DFT results

Compound	Space group	Case	experimental value	Method	Remark	Result
Ni4AlGe	Pmc21	Tl substituting for Al, 1 in 4	-	DFT (PBEsol)	-	ΔE_sub 2.72 eV
Ga2PAs	No. 1	-	-	r2SCAN meta-GGA	-	a 3.932 Å; unit-cell edge length b 8.782 Å; c 10.40 Å
Cd5Se3Te2	No. 119	neutral V_{Cd} (site 1 of 3), simulation box of 30 atoms	CdSe0.6Te0.4 (hexagonal, P63mc): band gap 1.55 eV (film, optical absorption)	SCAN0	-	calculated maximum bandgap in the neighbourhood of the Fermi energy 2.273 eV; calculated HOMO-LUMO energy gap ΔEHL 2.273 eV
Zr5C2N3	No. 139	(1 1 0) surface, 9.2 Å thick	-	DFT-LDA	doubtful: it includes the strain energy of another functional's geometry	surface energy 1.82 J m⁻²
YTlP2Se6	No. 4	neutral P_{Se} (site 6 of 6), simulation box of 40 atoms	-	r2SCAN meta-GGA	-	mean outward NN displacement Δr around the defect -0.153 Å; max. displacement of host atoms 0.155 Å
Mo7Ag	No. 123	-	-	r2SCAN meta-GGA	-	a 6.300 Å; c 3.192 Å
GeC	No. 10	neutral O_{i}, Ge-rich limit, 32-atom supercell	-	r2SCAN+D3(BJ)	-	formation energy -2.28 eV
TiVS4	I41md	-	-	DFT (PBEsol)	doubtful: the cell and its end members may not have kept one structure	alloy formation enthalpy from the P42/mnm parent compounds TiS2 and VS2 15.32 meV/atom
Sr3Ni3Ga4	R3m	(11-20) surface, 20.5 Å film	-	r2SCAN meta-GGA	-	workfunction 2.94 eV
LaRuSn	No. 12	neutral Ru_{i}, 36 atoms per supercell, pure elements as reference	-	MACE-MPA-0 (machine-learned potential)	-	formation energy 1.60 eV
LaCoIr	Imma	Pt substituting for Co, 8.33% Pt	-	r2SCAN meta-GGA	-	a 5.214 Å; unit-cell edge length b 5.472 Å; c 7.403 Å; average of the 6 shortest interatomic distances from the doping site 2.719 Å; ΔV_atom/V_atom 1.001 %
Bi4Ge3O12	I-43d	Ru substituting for Bi, 1 in 8	-	r2SCAN meta-GGA	-	a 10.43 Å; average of the 3 shortest interatomic distances from the doping site 1.963 Å; ΔV_atom/V_atom -3.258 %
In5Ga3P3As5	No. 25	neutral V_{As} (site 4 of 4), 32 atoms per supercell, pure elements as reference	-	r2SCAN meta-GGA	-	formation energy 2.90 eV
FePd4	No. 87	(1 1 0) surface, 8.6 Å thick	-	r2SCAN meta-GGA	-	magnetic moment per atom 0.93 μB/atom
CaIrO3	Cmcm	-	saturation moment per atom 0.008 μB (polycrystal, 5 K, SQUID magnetometry)	DFT (PBEsol)	-	magnetic moment per atom 0.08 μB/atom
Sc2MnGe2	P4/mbm	(100) surface, 9.8 Å film	-	HISS	not the ground state; doubtful: it includes the strain energy of another functional's geometry	surface energy 1.55 J m⁻²
Ni2PtF8	No. 12	(0 0 1) surface, 12.5 Å thick	-	LDA+U	not the ground state	magnetic moment per atom 0.36 μB/atom
BeCdSe2	No. 26	(0 1 0) surface, 7.0 Å thick	-	r2SCAN+D3(BJ)	-	E_vac − E_CBM 3.34 eV
Sr2In2Al	No. 12	(1 0 0) surface, 10.4 Å thick	-	MACE-MPA-0 (machine-learned potential)	-	surface energy 0.68 J m⁻²
3R-MoS2	R3m	As substituting for Mo, 1 in 16	-	r2SCAN+rVV10	-	calculated maximum bandgap in the neighbourhood of the Fermi energy 0.494 eV; calculated HOMO-LUMO energy gap ΔEHL 0.000 eV
A15 Mo3Pt	Pm-3n	-	-	r2SCAN+SOC	-	average DOS within approximately ±0.4 eV of the Fermi level 0.971 states/eV per atom
BeZnSi2P4	No. 82	Sb_{Zn}, substitution level 1/4	-	r2SCAN meta-GGA	-	calculated maximum bandgap in the neighbourhood of the Fermi energy 0.301 eV; calculated HOMO-LUMO energy gap ΔEHL 0.000 eV
CdHg4SeSTe3	No. 6	-	-	HSE06 hybrid DFT	doubtful: it includes the strain energy of another functional's geometry	alloy formation enthalpy from the R3m parent compounds CdHg4Se2Te3 and CdHg4S2Te3 0.162 meV/atom
BaGa	No. 139	(1 0 0) surface, 7.3 Å thick	-	DFT-LDA	-	workfunction 2.20 eV